Simulation summary

## monoclinic ordered Mg0.6Cd0.4 in C2/m
HSEsol results
atomic volume: 22.2 Å^3/atom

## tetragonal Co2CaSi2 in I4/mmm
PET-OMat-S (machine-learned potential) results
atomic volume: 15.0 Å^3/atom

## monoclinic Al2SrO4 in C2
rigid-ion Morse (force field) results
atomic volume: 13.3 Å^3/atom
expt.: Al2SrO4 (P21): volume 13.71 Å³/atom (diffraction)

## tetragonal TlAlK2Te4 in I-42m
GGA-PBEsol results
atomic volume: 32.6 Å^3/atom

## elpasolite-type AlNaCs2F6, (001) biaxial strain, ε = +1%
r²SCAN results
atomic volume: 16.0 Å^3/atom
expt.: unstrained AlNaCs2F6 (R-3m): volume 16.46 Å³/atom (diffraction)

## SiSn in P63mc, +1% biaxial strain in the (0001) plane
DFT-LDA results
atomic volume: 27.1 Å^3/atom

## monoclinic PtSeTe in C2/m
rVV10 results
atomic volume: 24.6 Å^3/atom

## rhombohedral ordered Ba0.5Sr0.5SO4 in R-3, at 15 GPa
PET-MAD-S 1.6+D3(BJ) (machine-learned potential) results
atomic volume: 11.9 Å^3/atom

## rhombohedral AgYOS in R-3m
SevenNet-l3i5 (machine-learned potential) results
atomic volume: 17.8 Å^3/atom

## hexagonal MoP
GGA-PBEsol results
atomic volume: 14.1 Å^3/atom
expt.: volume 14.35 Å³/atom (diffraction)

## trigonal Ga2AlPd2Y in P-3m1
optB88-vdW results
atomic volume: 17.9 Å^3/atom

## AgY2AsTe2 in I-4m2
PET-MAD-S 1.6 (machine-learned potential) results
atomic volume: 35.6 Å^3/atom

## monoclinic ordered Sc0.25In0.25Al0.5N in C2/m, at 2 GPa
r²SCAN results
atomic volume: 10.1 Å^3/atom

## tetragonal ordered MgGe0.5Si0.5As2 in I-4
HSE results
atomic volume: 24.1 Å^3/atom

## rhombohedral Pt3S8 in R-3
r²SCAN results
atomic volume: 18.3 Å^3/atom

## tetragonal AlNbHf2 in P4/mmm
SCAN+rVV10 results
atomic volume: 18.8 Å^3/atom